Sr2Mg2Zn3CuSi4 [Cm] by PET-OMat-S (machine-learned potential) → volume 19.9 Å³ per atom
AgGaP2S6 [C2] by HSE06+D3 → volume 20.9 Å³ per atom
Ta2NiF12 [P-1, triclinic] by rVV10 → volume 13.6 Å³ per atom
MoCuO4-III by DFT-PBEsol (remark: not the ground state) → volume 11.0 Å³ per atom [measured: volume = 11.13 Å³/atom (diffraction)]
NbS3-I [P-1, triclinic] by rev-vdW-DF2 → volume 19.1 Å³ per atom
AuPdTi2Zr2 [I-4m2, tetragonal] by HISS → volume 18.6 Å³ per atom
Rb3RhH6 [Fm-3m] by DFT-PBEsol → volume 15.9 Å³ per atom
AlGaS3 [Pnma, orthorhombic] by DFT (r2SCAN) → volume 20.9 Å³ per atom
Rb3CsTeSSe4 [Cm, monoclinic] by DFT-PBEsol → volume 33.9 Å³ per atom
Cu4PdAg7Ta4 [I4mm, tetragonal] by MACE-MPA-0 (machine-learned potential) → volume 16.1 Å³ per atom
ZnCd2S3 [Pmn2_1, orthorhombic] by DFT-PBEsol → volume 22.7 Å³ per atom
Zn2NiSc3 [Cmmm, orthorhombic] by DFT-PBEsol → volume 17.0 Å³ per atom
FeRu2Ta [Fm-3m, cubic] by DFT (r2SCAN) → volume 14.6 Å³ per atom
Cd5SeS2Te2 [Cm, monoclinic] by DFT (r2SCAN) → volume 29.7 Å³ per atom
Co3Al [P-6m2] by PET-OMat-S (machine-learned potential) → volume 11.6 Å³ per atom
Hf2CSb [R-3m] by PET-MAD-S 1.6 (machine-learned potential) → volume 17.3 Å³ per atom